Computed values

Li2ZnCl4 (space group Pnma) was studied in r2SCAN (remark: without LO-TO splitting), where its maximum zone-center phonon frequency (no LO-TO splitting) equals 350 1/cm. Experiment gives Li2ZnCl4 (Fd-3m) a highest zone-centre phonon of 291 cm⁻¹ (powder, FT-Raman spectroscopy).

PbAl2O4 (space group Ama2) was studied in r2SCAN (remark: without LO-TO splitting), where its maximum zone-center phonon frequency (no LO-TO splitting) equals 892 1/cm.

BaLaMnTe₄ (barium lanthanum manganese telluride) (space group P2₁/m) was studied in r2SCAN+rVV10 (remark: has imaginary modes; without LO-TO splitting), where its maximum zone-center phonon frequency (no LO-TO splitting) equals 229 1/cm.

Within r2SCAN, NdBa₂SbO₆ (space group R3̄) (remark: without LO-TO splitting) is found to have a maximum zone-center phonon frequency (no LO-TO splitting) of 741 1/cm.

cubic perovskite TaKO₃ was studied in r2SCAN (remark: has imaginary modes; without LO-TO splitting), where its maximum zone-center phonon frequency (no LO-TO splitting) equals 531 1/cm. In experiments on it, the highest zone-centre phonon is 543 cm⁻¹ (powder, 300 K, infrared reflectivity).

Within r2SCAN+rVV10, ThSe2 (space group Pnma) (remark: without LO-TO splitting) is found to have a maximum zone-center phonon frequency (no LO-TO splitting) of 204 1/cm.

Within r2SCAN, HfF4 (space group C2/c) (remark: without LO-TO splitting) is found to have a maximum zone-center phonon frequency (no LO-TO splitting) of 679 1/cm.

Within r2SCAN, BaCa2ZnS4 (space group Cmcm) (remark: has imaginary modes; without LO-TO splitting) is found to have a maximum zone-center phonon frequency (no LO-TO splitting) of 363 1/cm.

CaFe₂Sb₂P₆O₂₄ (space group R3̄) was studied in r2SCAN+U (remark: without LO-TO splitting), where its maximum zone-center phonon frequency (no LO-TO splitting) equals 1258 1/cm.

Within r2SCAN+U, ZnCoPdO₄ (zinc cobalt palladium oxide) (space group Imma) (remark: without LO-TO splitting) is found to have a maximum zone-center phonon frequency (no LO-TO splitting) of 624 1/cm.

Within r2SCAN, BaMnS₃ (barium manganese sulfide) (space group P6₃/mmc) (remark: has imaginary modes; without LO-TO splitting) is found to have a maximum zone-center phonon frequency (no LO-TO splitting) of 358 1/cm.

Within r2SCAN, SrZnO2 (space group Pna21) (remark: without LO-TO splitting) is found to have a maximum zone-center phonon frequency (no LO-TO splitting) of 573 1/cm.